DFT results

Crystal & Symmetry & Functional & Remark & Result & lab value \\
\hline
PtCu$_2$F$_6$ & No. 15 & r2SCAN+rVV10 & - & C$_{46}$ -0.8 GPa & - \\
Ni$_2$CuSeS$_2$ & No. 36 & r²SCAN & - & formation energy per atom -0.32 eV per atom & - \\
CrV$_3$B$_4$ & No. 25 & r²SCAN & - & volume 8.8 A^3/atom & - \\
Tb$_2$PmTl$_3$S$_6$ & No. 12 & r2SCAN+rVV10 & - & volume 26.3 A^3/atom & - \\
HfPu$_3$Rb$_4$S$_8$ & No. 166 & r2SCAN+rVV10 & - & Pu atomic magnetic moment μ(Pu) 4.89 μ_B; Hf atomic magnetic moment μ(Hf) 0.09 μ_B & - \\
SnPt$_2$Ba$_5$ & No. 140 & r²SCAN & - & Fermi-level DOS including spin-orbit effects 0.83 per eV per atom & - \\
Rb$_6$PoO$_6$ & No. 148 & r²SCAN & - & main component V$_{zz}$ of the EFG tensor at Rb -12.1 ×10²¹ V/m²; (V$_{xx}$ − V$_{yy}$)/V$_{zz}$ at the Rb site 0.66; magnitude of e²qQ/h at the Rb site 39.1 MHz; highest-frequency Rb NQR line 20.9 MHz; main component V$_{zz}$ of the EFG tensor at Po 0.51 ×10²¹ V/m²; (V$_{xx}$ − V$_{yy}$)/V$_{zz}$ at the Po site 0.00 & - \\
Au$_2$Pt$_7$Ba$_3$ & No. 166 & r²SCAN & - & C$_{11}$ 184 GPa; C$_{12}$ 97.2 GPa; C$_{13}$ 87.4 GPa; C$_{33}$ 209 GPa; C$_{44}$ 40.0 GPa; C$_{14}$ 4.3 GPa & - \\
Ag3Mg2SnS6 & C2/m & r²SCAN & - & g(E$_F$) 0.49 per eV per atom & - \\
ilmenite-type manganese metastannate & No. 148 & r2SCAN+U & - & electron density-of-states effective mass 0.29 m_0; conduction band effective density of states N$_c$ at 300 K 3.9e+18 cm⁻³; separation between the lowest conduction band and the next one of the same spin 3.29 eV; hole effective mass 3.8 m_0; hole DOS effective mass 6.1 m_0; effective density of states at the valence band edge at 300 K 3.7e+20 cm⁻³ & - \\
GaV$_6$P & No. 200 & r²SCAN & - & shear modulus μ 91.1 GPa; Young modulus 237 GPa; Poisson's coefficient ν 0.30; density 6.59 g/cm³; bulk modulus B 200 GPa; elastic anisotropy (universal index) 0.17 & - \\
LaZrRh & P4/nmm & r²SCAN & - & magnitude of e²qQ/h at the Zr site 26.0 MHz; highest-frequency Zr NQR line 7.80 MHz; main component V$_{zz}$ of the EFG tensor at Rh 5.38 ×10²¹ V/m²; (V$_{xx}$ − V$_{yy}$)/V$_{zz}$ at the Rh site 0.00 & - \\
CoNbAs & No. 62 & r²SCAN & metallic, and in good metals electrons carry most of the heat & bulk modulus divided by modulus of rigidity 2.20; longitudinal wave velocity 6.16 km s⁻¹; transverse sound velocity 3.28 km s⁻¹; average sound speed v$_{avg}$ 3.66 km s⁻¹; Debye temperature (Θ$_D$) 453 K; amorphous limit of the lattice thermal conductivity 1.2 W/(m K) & - \\
Mn$_2$NiTe$_3$ & No. 11 & r2SCAN+rVV10 & - & Te 5p orbital occupancy per atom 4.5; occupied Te 5p band centre relative to E$_F$ -3.01 eV & - \\
C$_7$H$_{10}$FO$_7$PS & No. 2 & r2SCAN+rVV10 & - & electron density-of-states effective mass 13 m_0; conduction band effective density of states N$_c$ at 300 K 1.2e+21 cm⁻³; energy distance from the lowest conduction band to the next 0.01 eV; hole effective mass 22 m_0; hole DOS effective mass 14 m_0; effective density of states at the valence band edge at 300 K 1.3e+21 cm⁻³ & - \\
Sc3Hf & Imm2 & r²SCAN & - & average interband ε₂ between 800 and 2500 nm 25 & - \\
UGeS & No. 129 & r²SCAN & - & volume 21.1 A^3/atom & volume = 20.11 Å³/atom (diffraction) \\
NdTl$_3$Sb$_2$Se$_6$ & No. 12 & r2SCAN+rVV10 & - & volume 29.0 A^3/atom & - \\
TiFe6Sn6 & P6/mmm & r²SCAN & - & shear modulus μ 65.4 GPa; Young modulus 164 GPa; Poisson's coefficient ν 0.25; density 8.31 g/cm³; bulk modulus B 111 GPa; elastic anisotropy (universal index) 0.25 & - \\
RhCe$_2$N$_3$ & No. 71 & r²SCAN & - & mean Ce Bader volume 16.4 Å3; mean Rh Bader volume 15.0 Å3; mean N Bader volume 11.8 Å3 & - \\
Al$_4$AuCuSr$_2$ & No. 38 & r²SCAN & - & Cu 3d orbital occupancy per atom 9.7; occupied Cu 3d band centre relative to E$_F$ -3.72 eV; Au 5d orbital occupancy per atom 9.6; occupied Au 5d band centre relative to E$_F$ -5.88 eV; Al 3p orbital occupancy per atom 2.6; occupied Al 3p band centre relative to E$_F$ -2.70 eV & - \\
Pt$_3$Ti$_2$Mg & No. 123 & r²SCAN & - & g(E$_F$) 0.44 per eV per atom & - \\
Ir$_2$TaZrLa & No. 119 & r²SCAN & - & volume 21.9 A^3/atom & - \\
PtAg$_3$I$_2$Cl$_6$ & No. 12 & r2SCAN+rVV10 & - & shortest Pt–Cl distance 2.33 Å; shortest Ag–I distance 2.77 Å; shortest Ag–Cl distance 2.78 Å & - \\